MnGa2Se4 (I-4) was studied in r2SCAN+rVV10, where its volume equals 24.6 Å³ per atom. In the lab, MnGa2Se4 (I-4) shows a volume of 24.76 Å³/atom (diffraction).

Within r2SCAN, Y4O (C2/c) is found to have a volume of 29.1 Å³ per atom.

InSbSe3 (P21/m) was studied in r2SCAN+rVV10, where its volume equals 26.9 Å³ per atom.

Bi4La2O9 (C2) was studied in r2SCAN+rVV10, where its volume equals 16.6 Å³ per atom.

Within r2SCAN+U, CrMgRaF7 (P21/c) is found to have a volume of 13.4 Å³ per atom.

Within r2SCAN+rVV10, ScSI (Pmmn) is found to have a volume of 29.5 Å³ per atom.

ZrSb12O20 (I23) was studied in r2SCANh, where its volume equals 15.2 Å³ per atom.

Within r2SCAN, rubidium ozonide (P21/c) is found to have a volume of 17.7 Å³ per atom.

Within r2SCAN+rVV10, orthorhombic distrontium silicide is found to have a volume of 32.9 Å³ per atom. Experimentally, it has a volume of 33.35 Å³/atom (diffraction).

Within r2SCAN, Fe4MnZnO8 (F-43m) is found to have a volume of 10.8 Å³ per atom.

Within r2SCAN+rVV10, WRu3 (P-6m2) is found to have a volume of 14.0 Å³ per atom.

A-site-ordered perovskite Cr4Cu3YO12 was studied in r2SCAN+U, where its volume equals 9.6 Å³ per atom.

Within HSE06+D3, antimony tritelluride (R-3m) is found to have a volume of 30.4 Å³ per atom. As measured, it has a volume of 31.24 Å³/atom (diffraction).

Within r2SCAN, V2SiO5 (P-1) is found to have a volume of 10.3 Å³ per atom.

Within r2SCAN+rVV10, BiIn3S6 (Pnma) is found to have a volume of 22.7 Å³ per atom.

Within r2SCAN+U, ZnSr2TeO6 (R-3) is found to have a volume of 12.6 Å³ per atom.

BaRuB (P4/nmm) was studied in r2SCAN, where its volume equals 25.8 Å³ per atom.

Within r2SCAN, InZr3N (Cmcm) is found to have a volume of 18.5 Å³ per atom.

AlFe3Mn4 (R-3m) was studied in r2SCAN, where its volume equals 12.7 Å³ per atom.

Within r2SCAN+rVV10, HgCu2SiTe3S (Cm) is found to have a volume of 25.3 Å³ per atom.

Within r2SCAN, scheelite lithium yttrium fluoride is found to have a volume of 11.9 Å³ per atom. As measured, it has a volume of 11.93 Å³/atom (diffraction).

In4SbTe3 (I4/mmm) was studied in r2SCAN+rVV10, where its volume equals 29.0 Å³ per atom.

Zn2Au4Pa3 (C2/m) was studied in r2SCAN+rVV10, where its volume equals 20.0 Å³ per atom.

Within HSEsol, ZnCd2Te3 (Cc) is found to have a volume of 31.8 Å³ per atom.